DFT-PBEsol gives SrPd2GaSi (P4/nmm) a B_0 of 100 GPa.
DFT-PBEsol predicts that a substitutional Na impurity at the Pd site in B2 PdCu (1/16 substitution) (remark: doubtful: the average over energy may be far from the value at the Fermi level itself, and can even change the other way) has an average DOS within approximately ±0.4 eV of the Fermi level of 0.795 states/eV per atom.
HSE03 predicts that a substitutional Sc impurity at the Nb site (site 1 of 2) in triclinic bismuth niobate (P1̄) (1/4 substitution) (remark: doubtful) has a calculated largest gap near E_F of 1.685 eV. As measured, undoped BiNbO4 (P-1) has a band gap of 3.36 eV (powder, diffuse reflectance).
HSE12s predicts that a (010)-oriented monoclinic Sr₃Pd₂Sn₃ surface (C2/m) (t_film = 4.7 Å) has a work function Φ of 3.05 eV.
DFT-r2SCAN predicts that the (11-20) surface of CoNiCu2 (R-3m) (7.4 Å film) has a net spin moment of 0.57 μB per atom.
DFT-PBEsol predicts that the (100) surface of PdAu2Sn6 (C2/m) (15.1 Å film) has an average DOS within approximately ±0.2 eV of the Fermi level of 0.509 states/eV per atom.
HSE12 predicts that the (11-20) surface of FrLuS2 (P63/mmc) (6.0 Å film) has a calculated minimum direct energy gap of 2.920 eV.
HSE12s predicts that a (010) film of CaO3 (about 9 Å thick) has a calculated minimum direct energy gap of 5.267 eV.
DFT-r2SCAN gives a substitutional Ge impurity at the Ga site (next to 2 Ca, 8 Ga and 2 Ir) in orthorhombic CaIrGa₄ (Pmma) (1/16 substitution) a substitution energy of 0.30 eV.
DFT-PBEsol gives a (001)-oriented monoclinic Sr₃Au₂Ge₂ surface (C2/m) (t_film = 7.2 Å) a work function Φ of 3.00 eV.
DFT-r2SCAN gives a (110)-oriented half-Heusler ZrPdGe surface (F4̄3m) (t_film = 8.6 Å) (remark: doubtful: the gap is so narrow that the bands may be crossed or inverted) a calculated electronic band gap of 0.11 eV.
GAM predicts that rhombohedral Sc₄PdZnGa₂ (R3̄m) (remark: doubtful: it includes the strain energy of another functional's geometry) has a formation enthalpy of -0.56 eV per atom.
DFT-PBEsol predicts that Hg substituting for Ga (5-fold site) in SrAu2Ga2 (Cmme) (1 in 12) has a substitution energy of 0.56 eV.
DFT (LDA) predicts that calcite-type indium orthoborate (remark: doubtful: it includes the strain energy of another functional's geometry) has a formation enthalpy of -2.30 eV per atom.
DFT-PBEsol gives orthorhombic K₂PtI₃Br (Amm2) a G_VRH of 5.61 GPa, a Hill Young's modulus E_H of 14.27 GPa, a frequency of the highest optical mode at Γ in the computed cell of 210.7 1/cm, an energy relative to the composition-weighted average of K₂PtBr₄ and K₂PtI₄ in their P4/mmm forms of 1.262 meV per atom, a ν_H of 0.271 and a longitudinal sound speed in the polycrystalline material of 1.996 km s⁻¹.
rVV10 predicts that orthorhombic TiBr₂I (Cmcm) has a cell parameter a of 11.43 angstrom, a lattice parameter b of 7.040 angstrom and a unit-cell edge length c of 6.102 angstrom.
vdW-DF2 gives a neutral Al monovacancy (5-fold site) in orthorhombic La₂Ag₄ZnAl₃ (C222) (30-atom supercell, referenced to the pure elements) (remark: doubtful: it includes the strain energy of another functional's geometry) an energy of formation of 0.04 eV.
DFT-HSE06 gives a substitutional Ta impurity at the W site (next to 4 Ti and 10 W) in trigonal Ti₂W₇ (P3̄m1) (1/28 substitution) (remark: doubtful: it includes the strain energy of another functional's geometry) a substitution energy of 0.10 eV.
HISS predicts that a (110)-oriented tetragonal VNi₂Zn surface (P4/mmm) (t_film = 7.2 Å) (remark: doubtful: it includes the strain energy of another functional's geometry) has a surface energy of 2.24 J m-2.
DFT-HSE06 predicts that a (100)-oriented tetragonal TiAl₃N₄ surface (I4/mmm) (t_film = 10.3 Å) has an average DOS within approximately ±0.2 eV of the Fermi level of 0.192 states/eV per atom.
optB88-vdW gives B2 OsAl an average DOS within approximately ±0.2 eV of the Fermi level of 0.658 states/eV per atom and a Fermi-surface average of v_F of 6.889 10⁵ m/s.
DFT-r2SCAN gives a substitutional I impurity at the Se site (next to 4 Ca) in orthorhombic BaCa₂MgSe₄ (Cmcm) (1/16 substitution) a substitution energy of 1.37 eV.
mBEEF predicts that a (010)-oriented orthorhombic NbW₂Mo₃ surface (Cmmm) (t_film = 9.5 Å) has a work function Φ of 3.83 eV.
MACE-MPA-0 (machine-learned potential) gives triclinic La₄Co₃NiO₁₀ (P1̄) an atomic volume of 13.5 Å³/atom.